| Crystal | Space group | System | Theory | Result | expt. |
|---|---|---|---|---|---|
| In1 Ni3 | Pm-3m, no. 221 | uniaxial strain ε = +2.4% along [001] | PBEsol | volume 12.6 Å³ per atom | - |
| Hf1 Mg2 O1 S3 | Cm, no. 8 | - | HSE12s | transverse speed of sound in a polycrystal 2.587 km/s; elastic Debye temperature 309.3 K | - |
| Ru2 Ta1 | I4/mmm, no. 139 | - | rev-vdW-DF2 | calculated band gap 0.00 eV | - |
| ZrTa3Cr8 | P-4m2 | - | r²SCAN | density 10.41 g/cm³; mean distance to the nearest neighbour 2.577 Å; lattice constant a 4.910 Å; lattice constant c 6.946 Å; mean distance from the Zr site to its 16 nearest neighbours 2.923 Å | - |
| half-Heusler ZrRuTe | - | - | PET-OMat-S (machine-learned potential) | lowest optical phonon at the zone centre (negative if imaginary) 173.5 cm⁻¹ | - |
| Te2 W1 | R3m, no. 160 | -1.5% isotropic strain within the (0001) plane | LDA (VWN) | calculated smallest direct gap 1.216 eV | - |
| B2 Ru1 | Pmmn, no. 59 | +0.5% isotropic strain within the (100) plane | PBEsol+DMFT | largest lasting moment of a d shell in the paramagnet 0.058 μB; largest instantaneous moment of a d shell 1.505 μB; mass enhancement of the quasiparticles 1.075 | - |
| Ca1 Pd1 Sn1 | P4/nmm, no. 129 | - | r²SCAN+rVV10 | density of states within about 0.2 eV of the Fermi level 0.592 states/eV per atom | - |
| w-BN | - | uniaxial strain ε = -2.4% along [11-20] | r²SCAN | volume 5.8 Å³ per atom | unstrained BN (F-43m): volume 5.91 Å³/atom (diffraction) |
| Al4 As1 In1 Sb4 | R3m, no. 160 | uniaxial strain ε = +0.75% along [11-20] | r²SCAN | volume 29.3 Å³ per atom | - |
| 1T-VSe2 | P-3m1, no. 164 | uniaxial strain ∥ [0001]: +2%, transverse dimensions constant | r²SCAN+D3(BJ) | net moment 0.36 μB per atom | - |
| Al1 C2 Hf5 | P-6m2, no. 187 | - | PET-OMAD-S (machine-learned potential) | bulk modulus 121 GPa | - |